DFT results

According to HSE, Al4Ge3O12 (C2/m) has a ΔHf of -2.46 eV per atom.
At the r²SCANh level, Ag1 In1 O8 S2 (No. 12) shows a theoretical direct gap Eg^dir of 4.27 eV, a calculated density of 4.25 g/cm³ and a formation energy ΔEcp relative to the most competing phases of 3 meV per atom.
At the HSE level, Cr1 Ge1 O5 (No. 85) shows a theoretical E_gap of 2.20 eV.
According to r²SCAN, B4 V3 (No. 71) has a rigidity modulus of 249 GPa and an elastic modulus (E) of 583 GPa.
According to r²SCAN, CrP2 (Cmc21) has an average volume per atom of 12.8 Å3/atom.
At the r²SCAN+rVV10 level, the (10-1) surface of Cs12(HF)(SH)6(SeH)4Te (Pm) shows a surface formation energy of 0.23 J/m^2.
At the r²SCAN+rVV10 level, Er1 Ni1 Sc1 (100) (No. 6) (nonmagnetic calculation) shows a surface formation energy of 1.52 J/m^2.
At the HSE level, Hf1 O10 Sr4 Ti2 (No. 64) shows a theoretical E_gap of 3.48 eV.
According to r²SCAN, Ho1 Ni6 Pb1 Pt24 (No. 221) (remark: 4f moments left out) has a largest atomic magnetic moment of 1.27 μ_B, a μ_0M_s of 0.08 T, an unsigned degree of spin polarisation at EF of 1 % and a FM stabilisation energy against the most favourable competing order of -13.7 meV per magnetic atom.
At the r²SCAN+D4 level, Sb4 Te1 (0001) (No. 164) shows a work function of 5.26 eV.
At the r²SCAN+rVV10 level, As3 Os2 Se1 (110) (No. 12) shows a work function of 5.18 eV.
According to RPA, on RPBE's structures, the (010) surface of TaNiPd4Au4 (Cmmm) (sites: 2) has an E_ads^RPA(CO) of -0.20 eV.
At the r²SCAN level, B2 Mo1 (No. 12) shows an average volume per atom of 9.5 Å3/atom. Experiment gives B2 Mo1 (P6/mmm) a volume of 8.14 Å³/atom (diffraction).
At the r²SCAN level, Br2 Cs2 F4 Te1 (No. 2) shows an average volume per atom of 28.9 Å3/atom.
At the r²SCAN level, the (113) surface of Ti2Ni4Pd5Al (P4/mmm) (no spin) shows a surface formation energy of 1.98 J/m^2.
At the r²SCAN (on a learned potential's structures, which DFT didn't relax again where its forces were small, with any size correction from that potential's own relaxations) level, orthorhombic LaFeO3 (ion: O, by: vacancy, directions: 3) shows a 3D O vacancy migration barrier of 0.54 eV.
At the r²SCAN level, Ge2 Os5 Ti3 (No. 166) shows a calculated density of 14.51 g/cm³, a formation energy ΔEcp relative to the most competing phases of 1 meV per atom and a crystal binding energy relative to isolated atoms of 6.76 eV per atom.
At the r²SCAN level, Po at infinite dilution in Ag1 Au2 (No. 71) shows an E_sol(Po_Au) of 1.02 eV, a heat of solution of polonium on the gold sublattice at the solubility limit of 1.05 eV, a volume change per Po atom substituting for Au of 13.8 Å³ and a Po–vacancy binding energy for Po on the Au site of 0.35 eV.
At the r²SCAN level, In5 S8 Tl3 (No. 9) shows a ΔHf of -0.67 eV per atom.
According to r²SCAN, B2 Cr3 (No. 65) (nonmagnetic calculation) has a ΔHf of -0.24 eV per atom.
At the r²SCAN level, Cs1 Ge12 Te2 Y14 (No. 71) shows a ΔHf of -1.03 eV per atom.
At the r²SCAN+U+rVV10 level, Cr3 Fe2 O12 (No. 2) shows a calculated density of 3.42 g/cm³ and a formation energy ΔEcp relative to the most competing phases of 29 meV per atom.
At the r²SCAN level, the (150) surface of NbWB (Cmcm) shows a surface formation energy of 3.43 J/m^2.
At the r²SCAN+rVV10 level, B4 Cr1 Y1 (No. 55) shows a theoretical E_gap of 0.00 eV. As measured, it has a band gap of 0.17 eV.
At the r²SCAN level, an Ag_i center in Ge1 O2 (No. 87) (remark: may include the filling of a band) shows an E_bind (single Ag interstitial) of -1.65 eV.
At the r²SCAN level, Cd2 Mg4 Te7 Tl2 (No. 119) shows a theoretical direct gap Eg^dir of 1.57 eV.
At the r²SCAN level, Mo3GaSi5 (P2) shows a calculated density of 6.76 g/cm³, a formation energy ΔEcp relative to the most competing phases of 15 meV per atom, a crystal binding energy relative to isolated atoms of 5.20 eV per atom and a DOS(EF) of 0.28 per eV per atom.
At the r²SCAN level, Ge1 Rh2 Ti1 (112) (No. 139) shows a surface formation energy of 1.60 J/m^2.
At the r²SCAN level, C2 N4 Th1 (No. 148) shows a bulk modulus B0 of 23 GPa.
According to GGA-PBEsol, Ba1 Bi1 Tc3 Zr4 (No. 129) has a net spin moment of 0.00 μ_B/atom.
At the r²SCAN+rVV10 level, 1T-VSe2 (P-3m1) shows a formation energy ΔEcp relative to the most competing phases of 10 meV per atom and a DOS(EF) of 0.39 per eV per atom.
According to r²SCAN, Hg1 Mn1 Pd1 (No. 11) has a net spin moment of 0.00 μ_B/atom.